At the MACE-MPA-0 (machine-learned potential) level, Fe3Ga3N4Cl4 (#44) (biaxial ε_∥ = +1.6%, (001) plane) shows an atomic volume of 15 Å³/atom.
At the MACE-MPA-0 (machine-learned potential) level, ZrCo6Ge3Si3 (P-6m2) shows an atomic volume of 13 Å³/atom.
At the PBEsol level, FeCoPdNi (Pmmm) shows an atomic volume of 12 Å³/atom.
According to PET-MAD-S 1.6 (machine-learned potential), SnGe5Si10 (#1) has an atomic volume of 22 Å³/atom.
According to PBEsol, Al3BN4 (#215) has an atomic volume of 9 Å³/atom.
At the PBEsol level, Ru2PbSi (#4) shows an atomic volume of 16 Å³/atom.
According to LDA, RbLi2PbSe4 (I4mm) has an atomic volume of 23 Å³/atom.
According to PW91, rock-salt GeSe has an atomic volume of 23 Å³/atom. In the lab, GeSe (Pnma) shows a volume of 22.57 Å³/atom (diffraction).
At the PET-MAD-S 1.6 (machine-learned potential) level, LaAg2In (#225) (biaxial ε_∥ = +3%, (110) plane) shows an atomic volume of 24 Å³/atom. As measured, unstrained LaAg2In (Fm-3m) has a volume of 22.90 Å³/atom (diffraction).
According to GFN1-xTB (tight binding), In2AsP (#115) has an atomic volume of 27 Å³/atom.
According to PBEsol, CdZnS2 (#115) has an atomic volume of 22 Å³/atom.
According to PBEsol, Pd3Ni4Ge4Si (#107) (biaxial ε_∥ = +2%, (001) plane) has an atomic volume of 14 Å³/atom.
At the PBEsol level, SnWO5 (#6) shows an atomic volume of 14 Å³/atom.
According to PET-OMAD-S (machine-learned potential), TiRuNi2Si8 (Cmmm) (at 16 GPa) has an atomic volume of 13 Å³/atom.
At the MACE-MPA-0+D3(BJ) (machine-learned potential) level, rock-salt LiH (biaxial ε_∥ = -2%, (111) plane) shows an atomic volume of 7 Å³/atom. In the lab, unstrained LiH (Fm-3m) shows a volume of 8.16 Å³/atom (diffraction).
At the PBE+D3 level, Au4NF (#215) shows an atomic volume of 19 Å³/atom.
According to GFN1-xTB (tight binding), SnSi4C5 (#156) (under 6 GPa) has an atomic volume of 11 Å³/atom.
At the SCAN level, cubic CsPbBr3 (Pm-3m) shows an atomic volume of 41 Å³/atom. When CsPbBr3 (Pm-3m) is measured, the volume is 40.45 Å³/atom (diffraction).
According to PBEsol, ZrSiO4 (P-4m2) (at 5 GPa) has an atomic volume of 10 Å³/atom. As measured, ZrSiO4 (I41/amd) at ambient pressure has a volume of 10.99 Å³/atom (diffraction).
At the PW91 level, stannite-type Cu2HgSiTe4 (under uniaxial strain of +1.5% in the [110] direction) shows an atomic volume of 29 Å³/atom.
According to AM05, tetragonal HfO2 has an atomic volume of 11 Å³/atom. Experiment gives HfO2 (P21/c) a volume of 11.53 Å³/atom (diffraction).
At the PET-OMAD-S (machine-learned potential) level, Re3B (#63) (under 4 GPa) shows an atomic volume of 12 Å³/atom. When Re3B (Cmcm) at ambient pressure is measured, the volume is 12.21 Å³/atom (diffraction).
At the LDA level, AgCu (#156) shows an atomic volume of 14 Å³/atom.
At the PBE level, Mg2Al2O5 (#2) shows an atomic volume of 11 Å³/atom.